First-principles data

| Compound | Symmetry | Case | Method | Remark | Result | lab value |
|---|---|---|---|---|---|---|
| (001) B20 MnSi surface | P2_13, #198 | t_film = 4.5 Å | GGA-PBE | - | electron work function 4.41 eV | - |
| IrO2 | P42/mnm | (100) surface, 11.4 Å film | RPBE | - | electron work function 6.00 eV | - |
| (11-20) TaVN2 surface | P-6m2, #187 | t_film = 7.2 Å | GGA-PBE | - | surface energy 2.90 J/m2 | - |
| CsRbAl2As2O7 | Imm2, #44 | - | r²SCAN | - | formation energy referenced to the Imm2 phases of Cs2Al2As2O7 and Rb2Al2As2O7 -0.362 meV atom⁻¹ | - |
| Ta4CN | P-3m1, #164 | Zr substituting for Ta (next to 3 C), substituted fraction x = 1/16 | optB88-vdW | - | average DOS within approximately ±0.4 eV of the Fermi level 0.336 states/eV per atom | - |
| 2H-WS2 | P6_3/mmc, #194 | 2D sheet, 1 layer thick | r²SCAN+rVV10 | - | calculated Eg 1.97 eV | WS2 (2H, P63/mmc): optical gap = 1.99 eV (monolayer, film, photoluminescence) |
| Li3Si2 | P4/mbm | - | r²SCAN+D3(BJ) | doubtful: it includes the strain energy of another functional's geometry | enthalpy of formation -0.18 eV per atom | - |
| PbSbS2Br | C2/m | - | MACE-MPA-0+D3(BJ) (machine-learned potential) | - | volume per atom 28.3 A^3/atom | - |
| (110) tetragonal SiS2 surface | - | t_film = 10.0 Å | GGA-PBE | - | mean NN distance 2.095 Å; film thickness t from the outermost nuclear positions 9.822 Å; smallest interatomic separation 1.953 Å | - |
| (11-20) Ga5PAs4 surface | R3m, #160 | t_film = 6.0 Å | DFT-LDA | doubtful: it includes the strain energy of another functional's geometry | surface energy 0.86 J/m2 | - |
| (11-20) Cd2SSe surface | P3m1, #156 | t_film = 6.4 Å | HSE06@PBE | - | IP 6.56 eV | - |
| spinel MgGa2O4 | Fd-3m, #227 | neutral antisite Mg on the Ga sublattice, 28-site supercell, all Δμ = 0 relative to the elemental phases | GGA-PBEsol | - | defect formation enthalpy ΔHf 0.79 eV | - |
| (010) Sr2CuO3 surface | Immm, #71 | t_film = 8.0 Å | GGA-PBE | - | surface energy 0.87 J/m2 | - |
| InGaS2 | - | 2D sheet | r²SCAN | - | IP 6.56 eV | - |
| (11-20) Mg2CdZnO4 surface | R3m, #160 | t_film = 7.8 Å | HSE | - | IP 6.84 eV | - |
| (100) HfZrN surface | Pmn2_1, #31 | t_film = 6.5 Å | r²SCAN | - | calculated Eg 0.00 eV | - |